{"formula": "Mg2Sc2Cd3Zn", "sg": "P-4m2", "xc": "SG4", "average volume per atom [Å³ per atom]": 19.7}
{"formula": "RbAuSe", "sg": "Cmcm", "xc": "BEEF-vdW", "average volume per atom [Å³ per atom]": 36.1, "observed": "volume 31.76 Å³/atom (diffraction)"}